PET-OMat-S (machine-learned potential) run on GaAlN2 (#160), biaxial ε∥ = -1%, (0001) plane finished: volume = 11.0 Å³/atom
rev-vdW-DF2 run on CsNaLiTaS4 (#82), at 1 GPa finished: volume = 26.8 Å³/atom
AM05 run on PdSn (P63/mmc) finished: volume = 19.7 Å³/atom; vs lab value: PdSn (Pnma): volume 18.74 Å³/atom (diffraction)
MACE-MPA-0 (machine-learned potential) run on ZrTeH2 (R3m) finished: volume = 14.0 Å³/atom
DFT-HSE06 run on Zr2Ag3 (P4/nmm) finished: volume = 19.4 Å³/atom
r2SCAN+D4+SOC run on La2AlZn (#65) finished: volume = 26.8 Å³/atom
PET-OMat-S (machine-learned potential) run on CsMgSbBr6 (#149), at 6 GPa finished: volume = 31.0 Å³/atom
DFT-r2SCAN run on PbNi2Sn2O7 (#139) (remark: not the ground state) finished: volume = 12.0 Å³/atom
optPBE-vdW run on RbAg3Te2 (#164) (remark: doubtful: it relaxed to a cell whose proportions differ from the given one's by over 8%) finished: volume = 36.6 Å³/atom; vs lab value: RbAg3Te2 (C2/m): volume 28.47 Å³/atom (diffraction)
DFT-PBEsol run on MoCr7 (#139), biaxial ε∥ = +2%, (001) plane finished: volume = 12.1 Å³/atom
DFT-HSE06 run on MgRhCuIn (#47) finished: volume = 15.8 Å³/atom
MACE-MPA-0 (machine-learned potential) run on CuCdAlTe3 (#8) finished: volume = 30.9 Å³/atom
mBEEF run on rhombohedral germanium monotelluride, at 2 GPa finished: volume = 25.4 Å³/atom; vs lab value: GeTe (Fm-3m) at ambient pressure: volume 27.27 Å³/atom (diffraction)
rVV10 run on TlHI2 (#140) finished: volume = 33.2 Å³/atom
PET-OMat-S (machine-learned potential) run on Li2PbTe3 (#44) finished: volume = 34.3 Å³/atom
DFT-r2SCAN run on MgHfIrIn (#216) finished: volume = 17.7 Å³/atom
DFT-PBEsol run on Ti4RhAu7 (C2/m) finished: volume = 16.3 Å³/atom
DFT-r2SCAN run on Co3Al (#225) finished: volume = 11.3 Å³/atom
DFT-r2SCAN run on Be2Ge2PBiAs2 (#5) finished: volume = 20.9 Å³/atom
HISS run on ZnAl2Se4 (zinc aluminum selenide) (#121), biaxial ε∥ = -1%, (110) plane finished: volume = 23.4 Å³/atom; vs lab value: unstrained ZnAl2Se4 (I-4): volume 23.58 Å³/atom (diffraction)
DFT-PBEsol run on CaB2C2 (#140) finished: volume = 10.4 Å³/atom
optPBE-vdW run on Hf6Nb2CrIn3 (Cmmm) finished: volume = 20.6 Å³/atom
PET-OMat-S (machine-learned potential) run on TiTaNb2W4 (#12) finished: volume = 16.9 Å³/atom
GFN1-xTB (tight binding) run on WSi3C4 (#38), biaxial ε∥ = -1.5%, (001) plane finished: volume = 11.8 Å³/atom
DFT-r2SCAN run on Ba2CuAgCd2S5 (#8) finished: volume = 23.8 Å³/atom
DFT-HSE06 run on KNa2POS3 (#8) finished: volume = 22.4 Å³/atom
DFT-PBEsol run on Ba2Ga2AlSi (#115) finished: volume = 26.6 Å³/atom
DFT (LDA) run on rock salt magnesium selenide finished: volume = 19.6 Å³/atom
DFT-r2SCAN run on B12AsP (#160) finished: volume = 9.0 Å³/atom
SCAN run on LaRuIrP2 (#119) finished: volume = 17.7 Å³/atom
optB88-vdW run on Sr2PtCu (#160) finished: volume = 31.1 Å³/atom
MACE-MPA-0 (machine-learned potential) run on CsRbHOCl (#1) finished: volume = 28.8 Å³/atom